Calculated properties

Crystal; Space group; Case; Theory; Calculated E_g^dir [eV]; experiment
Sr2Cl2BrI; R3m; +2.4% biaxial strain in the (0001) plane; HSE06@PBE; 5.315; -
BaCaZr₂O₆; Cmmm; -; HSEsol; 4.834; -
Zn2STe; Cm; -; HSE06@PBE; 1.359; -
MgCdSn2O4; Pm; -; HSE06@PBE; 1.951; -
HfTiO₄; P2₁/c; -; HSE06 hybrid DFT; 3.753; -
Cu₂InAlSe₄; I4̄; uniaxially strained by +1.5% along [100]; DFT (PBE); 0.319; -
Hg₂GeSe₄; I4̄; +1.5% (100) biaxial strain, out-of-plane dimension fixed; HSE06@PBE; 1.144; unstrained Hg2GeSe4 (I-4): band gap = 1.17 eV (powder, UV-vis diffuse reflectance)
WMoO6; P4mm; -; HSE06@PBE; 1.804; -